{"compound": "RuNi5Si6", "space_group": "Pmm2", "method": "PET-OMat-S (machine-learned potential)", "remark": "doubtful: it relaxed to a cell whose proportions differ from the given one's by over 8%", "lowest optical phonon at the zone centre (negative if imaginary) [cm⁻¹]": 86.17}
{"compound": "calcium iridate", "space_group": "No. 182", "system": "+1.5% biaxial strain parallel to (0001)", "method": "HISS", "volume [Å³ per atom]": 13.7, "experiment": "unstrained CaIrO3 (Cmcm): volume = 11.29 Å³/atom (2 K, diffraction)"}
{"compound": "PbZn4S5", "space_group": "No. 139", "method": "vdW-DF", "formation energy [eV per atom]": -0.63}
{"compound": "MnFeCo2Pd4", "space_group": "Pmm2", "system": "on the lattice of MnFeCo2Ni4", "method": "DFT (r2SCAN)", "magnetic moment [μB per atom]": 1.37}
{"compound": "stannite Cu2CdSiTe4", "space_group": "I-42m", "system": "+1.2% biaxial strain in the (110) plane", "method": "revPBE0", "computed band gap [eV]": 1.86}
{"compound": "LaRhH6", "space_group": "No. 166", "method": "DFT-PBEsol", "elastic constant C13 [GPa]": 39.75, "elastic constant C33 [GPa]": 107.7, "elastic constant C44 [GPa]": 43.70, "Poisson's ratio (Hill average)": 0.228, "longitudinal speed of sound in a polycrystal [km/s]": 4.808, "transverse speed of sound in a polycrystal [km/s]": 2.853}
{"compound": "C6H4S4", "space_group": "No. 2", "system": "pressurized to 1.5 GPa", "method": "HSE06+D3(BJ)", "computed band gap [eV]": 2.43}
{"compound": "Pt2NiZn", "space_group": "Pmmm", "system": "spins ferromagnetic", "method": "RPA@PBEsol", "remark": "doubtful: it includes the strain energy of another functional's geometry", "formation energy [eV per atom]": -0.35}
{"compound": "C16H6F4N2O2", "space_group": "No. 14", "method": "rVV10", "remark": "doubtful", "electron effective mass [electron masses]": 4.09}
{"compound": "TiV2NbO8", "space_group": "No. 10", "method": "DFT (r2SCAN)", "shortest distance from O to its first shell of neighbours [Å]": 1.902, "longest distance from O to its first shell of neighbours [Å]": 2.077}
{"compound": "InAlS2", "space_group": "I4/mcm", "method": "OFR2", "density of states within about 0.2 eV of the Fermi level [states/eV per atom]": 0.044}
{"compound": "rock-salt InSb", "space_group": "Fm-3m", "method": "SevenNet-0 (machine-learned potential)", "volume [Å³ per atom]": 28.9, "experiment": "InSb (F-43m): volume = 33.98 Å³/atom (diffraction)"}